Q: What does PET-MAD-S 1.6 (machine-learned potential) give for the MoWC (100) surface (I-4m2) (6.5 Å film)?
A: The surface energy σ is 2.36 J/m^2.

Task: estimate the LAK result for Ti4FeMnO8 (F-43m) (remark: doubtful).
Answer: mean density of states in a window of roughly ±0.4 eV centred on EF 0.481 states/eV per atom, spin polarization near EF -89.85 % and max. atomic spin moment ms 4.357 μ_B

Q: What does LDA give for Si4C3Ge (Amm2)?
A: The mean density of states in a window of roughly ±0.4 eV centred on EF is 0.106 states/eV per atom.

Task: estimate the GGA-PBE result for Au2RbCsSe2 (Amm2).
Answer: formation energy -0.78 eV per atom

Q: What does LDA (VWN) give for a (110) film of MnRh (about 8 Å thick, with Re for the outermost Mn)?
A: The mean density of states in a window of roughly ±0.2 eV centred on EF is 1.337 states/eV per atom, the spin polarization near EF is 12.74 % and the max. atomic spin moment ms is 2.542 μ_B.

Q: What does GGA-PBEsol give for the Ni4Pd (10-11) surface (R-3m) (4.4 Å film)?
A: The net spin moment is 0.67 Bohr magnetons per atom.

Q: What does GGA-PBE give for N incorporated on the O sublattice (3-fold site) in HfZr2GeO8 (I-4) (1 in 16)?
A: The net spin magnetisation per cell is 1 μ_B and the max. atomic spin moment ms is 0.261 μ_B.

Task: estimate the r2SCAN+D3(BJ) result for Br incorporated on the Te sublattice (site 7 of 8) in W3MoTe8 (Pm) (6.25% Br).
Answer: unit cell dimension a 6.258 Å, b lattice parameter 3.498 Å, unit cell dimension c 14.26 Å, average of the 3 shortest interatomic distances from the doping site 2.797 Å and relative change in mean atomic volume -0.062 %

Task: estimate the RPBE result for a neutral vacancy on the H sublattice (site 2 of 2) in a sheet of CaH4CdO4 (20-atom cell, from the pure elements).
Answer: defect formation enthalpy ΔHf 2.78 eV

Q: What does GGA-PBE give for CaB6 (Pm-3m)?
A: The atomic volume is 10.2 A^3/atom.
In the lab, it shows a volume of 10.21 Å³/atom (diffraction).

Q: What does LDA give for TiCrCN (P4/mmm) (remark: not the ground state)?
A: The net spin moment is 0.39 Bohr magnetons per atom.

Q: What does PET-MAD-S 1.6 (machine-learned potential) give for Zr3Hf2SiCN3 (Imm2)?
A: The compression modulus is 192 GPa.

Q: What does GGA-PBE give for P incorporated on the Ge sublattice (site 3 of 5) in Sn3Si3CGe5 (P3m1) (1 in 15)?
A: The mean density of states in a window of roughly ±0.4 eV centred on EF is 0.183 states/eV per atom.

Q: What does GGA-PBE give for TiMo (Cmmm)?
A: The mean density of states in a window of roughly ±0.2 eV centred on EF is 1.234 states/eV per atom and the average band velocity magnitude at EF is 4.331 10⁵ m/s.

Q: What does GGA-PBEsol give for AlNaF4 (Cmcm)?
A: The calculated electronic band gap is 6.74 eV.

Task: estimate the PBE+D3 result for GaInS3 (R3c).
Answer: compression modulus 76 GPa